Computed values

compound; space group; system; experiment; method; remark; result
Sr2SnZrO6; Fm-3m, No. 225; -; -; SCAN; -; volume 13.8 Å³ per atom
TiWAl4; Amm2; -; -; DFT-LDA; -; volume 14.8 Å³ per atom
PbSiGe2; R3m, No. 160; -3% biaxial (11-20) strain at constant perpendicular cell length; -; DFT (PBE); -; "energy relative to the unstrained cell 19.62 meV/atom; mean in-plane stress, positive in tension -4.032 GPa"
ordered SnSe1.25S0.75; Cm, No. 8; -; -; DFT-LDA; doubtful; "mean electronic relative permittivity 11.65; long-wavelength refractive index (mean over directions) 3.413"
HfSn3Se8; I-42m, No. 121; -; -; hybrid DFT (HSE06); -; calculated band gap 0.00 eV
rutile NbO2; -; pressure: 4 GPa; "NbO2 (rutile type, P42/mnm) at ambient pressure: density 5.9 g/cm³; NbO2 (rutile, P42/mnm) at ambient pressure: a = 4.84 Å"; DFT (r2SCAN); -; "lattice constant a 4.921 Å; lattice constant c 2.872 Å; density 5.963 g/cm³; mean distance to the nearest neighbour 1.992 Å; shortest distance from Nb to its first shell of neighbours 1.992 Å; longest distance from Nb to its first shell of neighbours 2.068 Å"
Si3H; P-3m1, No. 164; biaxial ε_∥ = -1%, (0001) plane; -; DFT-LDA; -; lowest optical phonon at the zone centre (negative if imaginary) 77.45 cm⁻¹
HfZr3Se8; P-4m2; -; -; r2SCAN+D3(BJ); -; hole mass (harmonic mean over directions) 0.312 m_e
HfNbO4; R-3m; -2% biaxial strain in the (0001) plane; -; PET-OMat-S (machine-learned potential); -; "energy relative to the unstrained cell 10.38 meV/atom; mean in-plane stress, positive in tension -7.736 GPa"
WP; P63/mmc, No. 194; -; -; DFT (PBE); -; energy of formation 0.27 eV per atom
C3Si; P-4m2; -2% biaxial strain in the (001) plane; -; Tersoff (force field); -; "energy relative to the unstrained cell 77.89 meV/atom; mean in-plane stress, positive in tension -52.29 GPa"
BiSb5Se9; -; sheet; -; DFT (PBE); -; ionization potential 5.50 eV
Ge2Si; I-4m2; +1% biaxial strain in the (001) plane; -; MACE-MPA-0 (machine-learned potential); -; volume 22.4 Å³ per atom
ordered W0.5Mo0.5O3; P4mm, No. 99; -; -; PET-OMAD-S (machine-learned potential); -; volume 13.9 Å³ per atom
Ag2PdO2; Immm, No. 71; pressure: 2 GPa; Ag2PdO2 (Immm) at ambient pressure: volume 13.56 Å³/atom (diffraction); PET-OMat-S (machine-learned potential); -; volume 13.9 Å³ per atom
CaLaAlO4; I4mm, No. 107; -; -; DFT (PBE); -; energy of formation -3.14 eV per atom